Computed values

crystal & space group & case & experiment & functional & remark & result \\
\hline
Al$_{3}$As$_{2}$Sb & Imm2, orthorhombic & - & - & HSEsol & - & theoretical smallest direct gap 1.672 eV \\
Li$_{2}$LuIn & Fm-3m, cubic & (1 1 0)-oriented surface, slab thickness = 9.6 Å & - & PBE & - & mean distance to the nearest neighbour 2.909 Å; distance between the film's outermost nuclei 9.032 Å; shortest distance between two atoms 2.817 Å \\
IrCuAl4 & I422 & Zn substituting for Al, 1 in 16 & - & PET-OMat-S (machine-learned potential) & - & substitution energy 0.44 eV \\
HfZrO4 & P21 & - & - & SevenNet-l3i5 (machine-learned potential) & - & formation energy -3.45 eV/atom \\
FeSnAs & Pmn2$_{1}$, orthorhombic & (1 0 0)-oriented surface, slab thickness = 7.5 Å & - & PBEsol & doubtful & mean distance to the nearest neighbour 2.290 Å; distance between the film's outermost nuclei 6.162 Å; shortest distance between two atoms 2.154 Å \\
yttrium(III) chloride & C2/m, monoclinic & freestanding sheet, 2 monolayers & - & PBE+D3(BJ) & - & mean distance to the nearest neighbour 2.642 Å; height between the outermost atoms 8.983 Å; mean spacing of the layers 5.998 Å \\
ordered Mg$_{0.2}$Zn$_{0.8}$S$_{0.8}$Se$_{0.2}$ & Cm, monoclinic & - & - & PBEsol & - & theoretical widest gap near the Fermi level 1.677 eV; theoretical gap between filled and empty levels 1.677 eV \\
arsenic pentafluoride & I4/m, tetragonal & - & - & PBE+D3(BJ) & - & lattice constant c 3.857 Å; density 3.289 g/cm³; mean distance to the nearest neighbour 1.753 Å; mean distance from As to its 6 nearest neighbours 1.788 Å \\
InGaNAs & R3m, rhombohedral & - & - & PET-OMat-S (machine-learned potential) & - & shear modulus (Hill average) 40.55 GPa; Young's modulus (Hill average) 104.1 GPa; elastic constant C11 149.5 GPa; elastic constant C12 51.19 GPa; elastic constant C13 37.55 GPa; elastic constant C33 168.2 GPa \\
In & Im-3m & (111) surface, 10.7 Å film & In (I4/mmm): mean surface energy 0.63 J/m² (generally measured just below the melting point) & PBEsol & - & surface energy 0.48 J/m2 \\
ordered Mg$_{0.2}$Cd$_{0.8}$O & C2/m, monoclinic & Au at the Cd position (Au$_\text{Cd}$) (site 2 of 2), site fraction 1/12 & - & PBE & doubtful & density of states within about 0.4 eV of the Fermi level 0.100 states/eV per atom \\
Pb2OFCl & Cmme & (110) surface, 8.0 Å film & - & PBEsol & doubtful: it includes the strain energy of another functional's geometry & surface energy 0.40 J/m2 \\
GeSb$_{2}$STe$_{3}$ & R3m, rhombohedral & - & - & rev-vdW-DF2 & - & lattice constant a 4.195 Å; lattice constant c 39.79 Å; density 6.004 g/cm³; mean distance to the nearest neighbour 2.901 Å; mean spacing of the layers 13.26 Å \\
MnP-type nickel germanide & - & (0 0 1)-oriented surface, slab thickness = 11.5 Å & - & r2SCAN & - & surface energy 1.59 J/m2 \\
Li$_{3}$Ga$_{2}$ & R-3m, rhombohedral & Cu at the Ga position (Cu$_\text{Ga}$), site fraction 1/14 & - & PET-OMat-S (machine-learned potential) & - & substitution energy 0.49 eV \\
NiCuAl & P3m1, trigonal & (11-20)-oriented surface, slab thickness = 4.0 Å & - & PBE & - & mean distance to the nearest neighbour 2.433 Å; distance between the film's outermost nuclei 2.939 Å; shortest distance between two atoms 2.373 Å \\
B4 magnesia & - & (10-10)-oriented surface, slab thickness = 14.3 Å & bulk MgO (Fm-3m): band gap 7.8 eV & PBEsol & - & theoretical smallest direct gap 3.041 eV \\
InPb & - & (010)-cut slab, parent-cubic {110} orientation, thickness of about 10 Å, with replacement of the outermost indium by thallium & - & PBEsol & - & density of states within about 0.2 eV of the Fermi level 0.508 states/eV per atom \\
InCr$_{3}$O$_{4}$Cl$_{4}$ & Fmm2, orthorhombic & freestanding sheet, 1 ML & - & rev-vdW-DF2 & doubtful & electron affinity 4.80 eV \\
Zr$_{3}$CN$_{2}$ & P-3m1, trigonal & neutral vacant C site (Va$_\text{C}$), 24-atom supercell, referenced to the pure elements & - & SevenNet-0 (machine-learned potential) & - & formation energy 1.93 eV \\
Ga$_{6}$P$_{5}$N & Cm, monoclinic & Zn at the Ga position (Zn$_\text{Ga}$) (site 2 of 4), site fraction 1/18 & - & PBEsol & - & lattice constant a 6.424 Å; lattice constant b 11.11 Å; lattice constant c 6.549 Å; mean distance from the doped site to its nearest neighbour 2.112 Å; change in volume per atom -0.327 % \\
ordered AlSe$_{0.5}$S$_{0.5}$ & R3m, rhombohedral & freestanding sheet, 3 monolayers & - & PBE+D3(BJ) & - & cleavage energy 0.29 J/m2 \\
wurtzite cadmium telluride & P6$_{3}$mc, hexagonal & (11-20)-oriented surface, slab thickness = 13.8 Å & CdTe (P63mc): band gap 1.47 eV (film, UV-Vis absorption) & r2SCAN & - & theoretical band gap 1.80 eV \\
CoNi$_{3}$Si$_{8}$ & Pm-3m, cubic & - & - & PBEsol & doubtful & density of states within about 0.4 eV of the Fermi level 0.213 states/eV per atom \\